Simulation summary

| compound | symmetry | system | lab value | theory | remark | result |
|---|---|---|---|---|---|---|
| PdNiSb | F4̄3m | Si-for-Sb substitution, substitution level 1/8 | - | PBEsol+DMFT | - | largest paramagnetic-state d-shell local moment at long times 0.086 Bohr magnetons; instantaneous d-shell moment (maximum over sites) 0.977 Bohr magnetons |
| HgZnSSe(010) | Pm | 10.1 Å thick | - | DFT (r2SCAN) | - | CBM depth below vacuum 4.35 eV |
| Sr₂MgAu₃Al₄ | C222 | Pb-for-Al substitution (site 1 of 3), substitution level 1/12 | - | r²SCAN-L | doubtful: it includes the strain energy of another functional's geometry | substitution energy E_sub 0.84 eV |
| Hf₅C₄N(100) | C2/m | 4.7 Å thick | - | PET-MAD-S 1.6 (machine-learned potential) | - | specific surface energy 4.31 J/m2 |
| 211 MAX phase Nb₂AlC | - | - | a = 3.107, c = 13.888 Å (X-ray diffraction) | DFT (r2SCAN) | - | cell length a 3.103 Å; c lattice constant 13.95 Å |
| CaPb₂Br₆ | C2/m | - | - | DFT (LDA) | without LO-TO splitting | maximum zone-center phonon frequency (no LO-TO splitting) 232 cm^-1 |
| GdPd₂Si₃ | P6/mmm | - | - | PET-OMat-S (machine-learned potential) | - | Voigt–Reuss–Hill shear modulus 40.40 GPa; modulus of elasticity (Hill average) 108.4 GPa; elastic stiffness coefficient c11 174.9 GPa; elastic stiffness coefficient c12 98.36 GPa; elastic stiffness coefficient c13 59.72 GPa; elastic stiffness coefficient c33 246.9 GPa |
| Bi₃PS₃(010) | P2₁/m | 6.1 Å thick | - | DFT (PBEsol) | - | work function 4.68 eV |
| VAl₄O₇ | Cmcm | neutral O vacancy (site 3 of 3), 24 atoms/cell | - | DFT (PBEsol) | doubtful | theoretical maximum bandgap in the neighbourhood of the Fermi energy 1.448 eV |
| GaAl₇As₄Sb₄ | R3m | neutral As vacancy (site 1 of 4), 48-atom cell, μ_i = μ_i(pure element) | - | r²SCAN+D3(BJ)-ATM | doubtful: it includes the strain energy of another functional's geometry | energy of formation 4.67 eV |
| Ti₃Cu₄Al₂(112̄0) | P3̄m1 | 6.4 Å thick | - | hybrid DFT (HSE06) | - | electronic DOS in a window of about ±0.2 eV centered on the Fermi energy 0.300 states/eV per atom; spin polarisation in the vicinity of the Fermi level -3.88 %; maximum atom-resolved spin moment 1.159 Bohr magnetons |
| InGa4PSb4 | R3m | neutral Ga interstitial, 30-atom cell | - | DFT (r2SCAN) | - | maximum atomic displacement in the host lattice 0.238 Å |
| As2OS2 | P1 | sheet, 2 layers | - | HSE06+D3 | - | CBM depth below vacuum 3.62 eV |
| Sn4PtS3Se7 | Cm | sheet, 1 layer | - | hybrid DFT (HSE06) | doubtful | valence band maximum below the vacuum level 6.53 eV |
| lithium metasilicate | Cmc2₁ | Al-for-Si substitution, substitution level 1/6 | - | WC | - | theoretical maximum bandgap in the neighbourhood of the Fermi energy 5.005 eV; theoretical highest occupied to lowest unoccupied eigenvalue gap 0.025 eV |
| TaSnS₄ | P2₁/m | 2D sheet, 1 monolayer | - | HSE06+D3(BJ) | - | work function 5.74 eV |